{"formula": "ordered MgSe0.5Te0.5", "sg": "I-42d", "case": "under an applied pressure of 4.5 GPa", "xc": "PBEsol", "remark": "without LO-TO splitting", "top optical phonon [cm-1]": 333}
{"formula": "chalcopyrite CdGeAs2", "sg": "I-42d", "case": "+3.6% shear strain between [001] and [110]", "xc": "PBEsol", "remark": "without LO-TO splitting", "top optical phonon [cm-1]": 263, "measured": "unstrained CdGeAs2 (I-42d): highest zone-centre phonon 273.7 cm⁻¹ (room-temperature micro-Raman)"}